DFT results

[r²SCAN] B4CO4 [Cc]: shear modulus = 230.3 GPa, E-modulus = 537 GPa
[r2SCAN+rVV10] perovskite-type NbRbO₃ [Amm2]: shear modulus = 56 GPa, E-modulus = 142 GPa
[r²SCAN] Os₃Cr₇W₂C₈ [P6̄m2]: shear modulus = 239 GPa, E-modulus = 590 GPa
[r2SCAN+rVV10] β-Ga2Se3 [Cc]: shear modulus = 25 GPa, E-modulus = 61 GPa [observed: Ga2Se3 (F-43m): Young's modulus = 60.5 GPa (Berkovich nanoindentation)]
[r2SCAN+rVV10] C₂₀Sb₃O₂F₅ [P1]: shear modulus = 53 GPa, E-modulus = 129 GPa
[r²SCAN] CdLuB [P3̄m1]: shear modulus = 47 GPa, E-modulus = 119 GPa
[r²SCAN] beta-TiAl₂O₅: shear modulus = 104.7 GPa, E-modulus = 268 GPa [observed: Young's modulus = 18 GPa (300 to 1260 K, mean over range, likely microcracked ceramic)]
[r²SCAN] In₄IrSrLi [P4/mmm]: shear modulus = 31 GPa, E-modulus = 78 GPa